First-principles data

formula	symmetry	system	method	remark	result	experiment
rhombohedral Ba3CoO4	R-3c, rhombohedral	-	r2SCAN	-	largest site-resolved magnetic moment 2.22 μB; μ_0M_s 0.23 T; energy gain of the FM state over the most stable alternative spin configuration 1 meV per magnetic atom	-
rhombohedral NaDyS2	R-3m, rhombohedral	-	HSE06	4f levels left out	computed direct gap Eg^dir 4.01 eV	-
orthorhombic Ra2BaAsAt3	Pmmm, orthorhombic	-	r2SCAN	-	total magnetic moment per atom 0.00 μ_B/atom	-
LiMnI3	R3c	-	r2SCAN+U+rVV10	-	maximal altermagnetic spin-splitting energy 0.22 eV; energy by which the lowest altermagnetic ordering is favored over its best non-AM competitor 5.4 meV per magnetic atom	-
tetragonal KTiF4	P4/mmm, tetragonal	-	r2SCAN+U	-	computed direct gap Eg^dir 2.05 eV	-
tetragonal Mn2Pt2Al	I4/mmm, tetragonal	-	r2SCAN	-	total magnetic moment per atom 0.00 μ_B/atom	-
2H-BaNiO3	P6_3/mmc, hexagonal	-	r2SCAN+U	-	crystal density 6.13 g/cc; formation energy ΔEcp relative to the most competing phases -70 meV atom⁻¹	-
cubic CuCr2O4	-	-	PBE	-	volume per atom 10.4 Å^3/atom	CuCr2O4 (I41/amd): volume = 10.10 Å³/atom (293 K, diffraction)
tetragonal MgNiBN	P4/nmm, tetragonal	-	PBE	-	modulus of elasticity in shear 78 GPa; Young's modulus of elasticity 199 GPa	-
orthorhombic Sr(OH)F·H2O	Pmc2_1, orthorhombic	-	r2SCAN+rVV10	-	enthalpy of formation -2.08 eV per atom	-
monoclinic LuAl(BO3)2	C2, monoclinic	-	r2SCAN	-	total magnetic moment per atom 0.00 μ_B/atom	-
hematophanite-type Pb4Fe3O8Br	-	-	r2SCAN+U	-	crystal density 8.25 g/cc; formation energy ΔEcp relative to the most competing phases 22 meV atom⁻¹	-
orthorhombic K2PdSe2	Immm, orthorhombic	-	HSEsol	-	computed Eg 1.67 eV	-
tetragonal YThFe4Ge4	P4/mmm, tetragonal	-	isotropic Eliashberg theory in PBEsol	-	isotropic Eliashberg Tc 0.0 K	-
orthorhombic NaLa(CO3)2	Pmc2_1, orthorhombic	-	PBE0	-	computed Eg 6.53 eV	-
rhombohedral Cs2HBr	R-3m, rhombohedral	-	r2SCAN+rVV10	-	volume per atom 38.9 Å^3/atom	-
tetragonal CeIrCuGe2	P4/nmm, tetragonal	-	PBE	-	crystal density 9.83 g/cc; formation energy ΔEcp relative to the most competing phases 6 meV atom⁻¹; cohesive energy 5.17 eV per atom; N(EF) 0.79 per eV per atom	-
hexagonal Lu2Co3Ir	P6_3/mmc, hexagonal	-	r2SCAN	-	enthalpy of formation -0.43 eV per atom	-
monoclinic FeNiSi2	P2_1, monoclinic	nonmagnetic calculation	r2SCAN	-	computed Eg 0.00 eV	-
monoclinic MgAl2S4	Pc, monoclinic	-	HSE06	-	computed Eg 4.91 eV	MgAl2S4 (Pnma): band gap = 4.33 eV (single crystal, 13 K, optical absorption)
LuHf2Pt3Sn3	I-4m2	-	PBE	-	total magnetic moment per atom 0.00 μ_B/atom	-
hexagonal LaRu3B2	P6/mmm, hexagonal	-	r2SCAN	-	modulus of elasticity in shear 103 GPa; Young's modulus of elasticity 268 GPa	-
cubic ordered Na0.25Li0.75Cl	P-43m, cubic	-	PBE	-	enthalpy of formation -1.84 eV per atom	-
tetragonal LiCoAs	P4/nmm, tetragonal	-	r2SCAN	-	largest site-resolved magnetic moment 0.84 μB; μ_0M_s 0.00 T; spin polarization ratio at the Fermi energy (absolute value) 0.0 %; energy gain of the FM state over the most stable alternative spin configuration -16 meV per magnetic atom	-
rock-salt CsH	Fm-3m, cubic	-	r2SCAN	-	volume per atom 32.4 Å^3/atom	volume = 32.40 Å³/atom (diffraction)
ZrBeB6	Fm-3m	-	PBE	-	enthalpy of formation 2.05 eV per atom	-
orthorhombic CsTeF7	Cmcm, orthorhombic	-	PBE	-	crystal density 2.42 g/cc; formation energy ΔEcp relative to the most competing phases -27 meV atom⁻¹; cohesive energy 3.42 eV per atom	-
monoclinic ZrIBr	P2_1/m, monoclinic	-	r2SCAN+rVV10	-	crystal density 5.72 g/cc; cohesive energy 4.22 eV per atom	-
orthorhombic RbSn3As3	Cmc2_1, orthorhombic	-	r2SCAN	-	bulk modulus B 19 GPa	-
tetragonal Ba2LaTaO6	I4/m, tetragonal	-	HSE06	-	total magnetic moment per atom 0.00 μ_B/atom	-
triclinic ordered B2Te0.5Se2.5	P1, triclinic	-	r2SCAN+rVV10	-	crystal density 3.64 g/cc; formation energy ΔEcp relative to the most competing phases 168 meV atom⁻¹; cohesive energy 4.15 eV per atom	-
monoclinic RbVTcO5	C2/c, monoclinic	-	r2SCAN+U	-	crystal density 4.60 g/cc; formation energy ΔEcp relative to the most competing phases 55 meV atom⁻¹	-